Computed values

When monoclinic Mg5O6Zn in #8 is calculated with MACE-MPA-0 (machine-learned potential), the atomic volume is 11.3 Å^3/atom. We ran LDA on cubic cadmium metavanadate in #225 (at 5 GPa) and found that its atomic volume is 10.8 Å^3/atom. When CdV2O6 (C2/m) at ambient pressure is measured, the volume is 12.01 Å³/atom (diffraction). We ran SevenNet-0+D3(BJ) (machine-learned potential) on LiScS2 in P3m1 (+1% biaxial strain in the (0001) plane) and found that its atomic volume is 20.4 Å^3/atom. When rhombohedral Al2LaO6Y in #155 (+1% biaxial strain in the (0001) plane) is calculated with PBE, the atomic volume is 11.0 Å^3/atom. When MgCrO4 in I41/amd is calculated with RPBE, the atomic volume is 12.2 Å^3/atom. Experimentally, MgCrO4 (Cmcm) has a volume of 11.78 Å³/atom (diffraction). We ran MACE-MPA-0 (machine-learned potential) on rhombohedral C2CaK2O6 in #166 (+3% biaxial strain in the (0001) plane) and found that its atomic volume is 15.0 Å^3/atom. As measured, unstrained C2CaK2O6 (R-3m) has a volume of 13.80 Å³/atom (diffraction). We ran SevenNet-l3i5 (machine-learned potential) on monoclinic AgCd2FeTe4 in #8 (+3% biaxial strain in the (001) plane) and found that its atomic volume is 34.5 Å^3/atom. We ran LDA on orthorhombic Na2NiO2 in #71 (+1% uniaxial strain along [100]) and found that its atomic volume is 11.7 Å^3/atom. Measurements on unstrained Na2NiO2 (Cmc21) find a volume of 11.84 Å³/atom (diffraction). We ran PBE+U on O'3-sodium nickel oxide and found that its atomic volume is 10.3 Å^3/atom. In the lab, it shows a volume of 9.98 Å³/atom (diffraction). We ran PBE on Ta2N in P-31m and found that its atomic volume is 13.5 Å^3/atom. When Cu2O in Pn-3m is calculated with PBEsol, the atomic volume is 12.6 Å^3/atom. Experiment gives it a volume of 12.97 Å³/atom (diffraction). When Zr3Mn8Si in P3m1 (spins ferromagnetic) is calculated with PBEsol, the atomic volume is 13.1 Å^3/atom. When TlAlH4 in I4/mcm is calculated with r2SCAN, the atomic volume is 11.8 Å^3/atom. When hexagonal Ag2Al3Cu3 in #187 is calculated with SevenNet-l3i5 (machine-learned potential), the atomic volume is 15.8 Å^3/atom. We ran PBE on anatase-type tin dioxide in #141 and found that its atomic volume is 14.6 Å^3/atom. In the lab, SnO2 (P42/mnm) shows a volume of 11.91 Å³/atom (diffraction). We ran PBEsol on Pb2SeTe in P4/mmm (P2/m order with 67% unlike pairs) and found that its atomic volume is 30.8 Å^3/atom. We ran PBEsol on orthorhombic AgHf2 in #63 and found that its atomic volume is 19.5 Å^3/atom. We ran optB86b-vdW on trigonal AlN3Sc2 in #164 and found that its atomic volume is 10.4 Å^3/atom. We ran SevenNet-0 (machine-learned potential) on rhombohedral Al3O6Sc in #155 (R32 order with 50% unlike pairs) and found that its atomic volume is 9.5 Å^3/atom. We ran SevenNet-0 (machine-learned potential) on HgZnSTe in P3m1 (at 6 GPa) and found that its atomic volume is 24.9 Å^3/atom. We ran PBEsol on RhCo in P3m1 and found that its atomic volume is 12.1 Å^3/atom. We ran rVV10 on PdTaNbSe6 in Cm (+1.5% biaxial strain in the (001) plane) and found that its atomic volume is 23.6 Å^3/atom. We ran LDA on rhombohedral BiSbSe3 in #160 (at 8 GPa) and found that its atomic volume is 22.9 Å^3/atom. When orthorhombic silver copper sulfide in #63 is calculated with PBEsol (remark: doubtful: it relaxed to a cell whose proportions differ from the given one's by over 8%), the atomic volume is 16.9 Å^3/atom. Experimentally, it has a volume of 18.00 Å³/atom (diffraction). We ran PBE+U on tetragonal CrIr2O6 in #136 and found that its atomic volume is 10.8 Å^3/atom. We ran PBEsol on monoclinic B7CCrFe in #6 and found that its atomic volume is 7.0 Å^3/atom. We ran SevenNet-0 (machine-learned potential) on monoclinic N8Si3Zr3 in #5 and found that its atomic volume is 12.2 Å^3/atom. When rhombohedral InNO3 in #160 is calculated with SevenNet-0 (machine-learned potential) (remark: doubtful: it relaxed to a cell whose proportions differ from the given one's by over 8%), the atomic volume is 17.0 Å^3/atom. When Hf3NbO8 in Pmm2 is calculated with PBE, the atomic volume is 11.1 Å^3/atom. We ran PBE on hexagonal K6Te4Zn in #186 (+2% biaxial strain in the (0001) plane) and found that its atomic volume is 41.0 Å^3/atom. When cubic BLaSc3 in #221 is calculated with LDA, the atomic volume is 21.3 Å^3/atom. When Lu2Fe3Si5 in Ibam is calculated with r2SCAN, the atomic volume is 14.1 Å^3/atom.